DFT results

Task: estimate the DFT-PBE result for ordered Hf0.5Zr0.5O2 (space group Cmmm, orthorhombic) (+1.5% biaxial strain in the (001) plane) (remark: without LO-TO splitting).
Answer: maximum zone-center phonon frequency (no LO-TO splitting) 737 cm^-1

Q: What does PET-OMAD-S (machine-learned potential) give for gray As (space group R-3m, rhombohedral) (remark: without LO-TO splitting)?
A: The maximum zone-center phonon frequency (no LO-TO splitting) is 232 cm^-1.
In experiments on As (R-3m), the highest zone-centre phonon is 257 cm⁻¹ (A1g mode, crystalline As, Raman spectroscopy).

Task: estimate the PET-OMat-S (machine-learned potential) result for tetragonal BaO3Ti (space group P4mm, tetragonal) (remark: without LO-TO splitting).
Answer: maximum zone-center phonon frequency (no LO-TO splitting) 576 cm^-1
Experiment gives it a highest zone-centre phonon of 520 cm⁻¹ (tetragonal perovskite, powder, 300 K, Raman spectroscopy).

Task: estimate the Stillinger-Weber (force field) result for ordered Hg0.25Zn0.75S (space group P-4m2, tetragonal) (remark: without LO-TO splitting).
Answer: maximum zone-center phonon frequency (no LO-TO splitting) 459 cm^-1

Task: estimate the PET-OMAD-S+D3(BJ) (machine-learned potential) result for MgN2Si (space group R3m, rhombohedral) (on the lattice of MgGeN2) (remark: without LO-TO splitting).
Answer: maximum zone-center phonon frequency (no LO-TO splitting) 980 cm^-1
Experimentally, unstrained MgN2Si (wurtzite-derived orthorhombic, Pna21) has a highest zone-centre phonon of 1026 cm⁻¹ (powder, Raman).

Q: What does GFN1-xTB (tight binding) give for ordered Sn0.125Si0.875 (space group P-43m, cubic) (+0.5% uniaxial strain along [110]) (remark: without LO-TO splitting)?
A: The maximum zone-center phonon frequency (no LO-TO splitting) is 439 cm^-1.

Q: What does GFN1-xTB (tight binding) give for In2Ga3P5 (space group R3m) (remark: without LO-TO splitting)?
A: The maximum zone-center phonon frequency (no LO-TO splitting) is 377 cm^-1.

Task: estimate the GFN1-xTB (tight binding) result for NbMo3Se8 (niobium molybdenum selenide) (space group P-6m2, hexagonal) (remark: doubtful: it relaxed to a cell whose proportions differ from the given one's by over 8%; without LO-TO splitting).
Answer: maximum zone-center phonon frequency (no LO-TO splitting) 295 cm^-1

Task: estimate the DFT (LDA) result for PtS2 (platinum sulfide) (space group P-3m1, trigonal) (remark: without LO-TO splitting).
Answer: maximum zone-center phonon frequency (no LO-TO splitting) 349 cm^-1
In experiments on PtS2 (P-3m1), the highest zone-centre phonon is 343 cm⁻¹ (film, Raman).

Q: What does DFT-PBE give for Ba2LaTaO6 (barium lanthanum tantalum oxide) (space group R-3, rhombohedral) (remark: without LO-TO splitting)?
A: The maximum zone-center phonon frequency (no LO-TO splitting) is 749 cm^-1.

Q: What does SevenNet-0 (machine-learned potential) give for a 2D form of SnO2 (tin oxide) (remark: without LO-TO splitting)?
A: The maximum zone-center phonon frequency (no LO-TO splitting) is 495 cm^-1.

Task: estimate the DFT-PBEsol result for RuNiAl2 intermetallic (space group P4/mmm, tetragonal) (+1.6% biaxial strain in the (001) plane) (remark: without LO-TO splitting).
Answer: maximum zone-center phonon frequency (no LO-TO splitting) 401 cm^-1

Task: estimate the PBEsol+D3(BJ) result for ordered Hg0.5Cd0.5Se (space group P3m1, trigonal) (remark: without LO-TO splitting).
Answer: maximum zone-center phonon frequency (no LO-TO splitting) 191 cm^-1

Q: What does DFT-PBE give for zinc-blende AsGa (space group F-43m, cubic) (-0.8% uniaxial strain along [110]) (remark: without LO-TO splitting)?
A: The maximum zone-center phonon frequency (no LO-TO splitting) is 253 cm^-1.
In the lab, unstrained AsGa (F-43m) shows a highest zone-centre phonon of 269 cm⁻¹ (far-infrared ellipsometry).

Task: estimate the RPBE result for AgCuCl2 (space group P3m1) (+2.4% biaxial strain in the (0001) plane) (remark: without LO-TO splitting).
Answer: maximum zone-center phonon frequency (no LO-TO splitting) 203 cm^-1

Q: What does SevenNet-0 (machine-learned potential) give for Ge3Pb3STe5 (space group Pmmm, orthorhombic) (remark: without LO-TO splitting)?
A: The maximum zone-center phonon frequency (no LO-TO splitting) is 125 cm^-1.

Task: estimate the SevenNet-0 (machine-learned potential) result for KBaTi2O6 (space group P4/mmm) (remark: without LO-TO splitting).
Answer: maximum zone-center phonon frequency (no LO-TO splitting) 548 cm^-1

Q: What does PET-MAD-S 1.6 (machine-learned potential) give for Li2Ca4ZnCd (space group R-3m) (remark: without LO-TO splitting)?
A: The maximum zone-center phonon frequency (no LO-TO splitting) is 269 cm^-1.

Q: What does MACE-MPA-0 (machine-learned potential) give for Li4In2GaBi (space group R-3m) (remark: without LO-TO splitting)?
A: The maximum zone-center phonon frequency (no LO-TO splitting) is 310 cm^-1.

Q: What does PET-MAD-S 1.6 (machine-learned potential) give for Tl3SbTe3 (space group R3m) (remark: without LO-TO splitting)?
A: The maximum zone-center phonon frequency (no LO-TO splitting) is 154 cm^-1.

Task: estimate the EAM (force field) result for AgPtCu intermetallic (space group P3m1, trigonal) (remark: without LO-TO splitting).
Answer: maximum zone-center phonon frequency (no LO-TO splitting) 207 cm^-1

Task: estimate the PET-OMAD-S+D3(BJ) (machine-learned potential) result for ordered CdCl1.5Br0.5 (space group P-6m2, hexagonal) (remark: without LO-TO splitting).
Answer: maximum zone-center phonon frequency (no LO-TO splitting) 311 cm^-1

Task: estimate the DFT-r2SCAN result for Ti (space group P6/mmm) (remark: without LO-TO splitting).
Answer: maximum zone-center phonon frequency (no LO-TO splitting) 235 cm^-1

Task: estimate the DFT-PBE result for cubic O3SrTi (space group Pm-3m, cubic) (+1.5% uniaxial strain along [001]) (remark: without LO-TO splitting).
Answer: maximum zone-center phonon frequency (no LO-TO splitting) 508 cm^-1
In the lab, unstrained O3SrTi (cubic perovskite, Pm-3m) shows a highest zone-centre phonon of 546 cm⁻¹ (earlier experimental reports).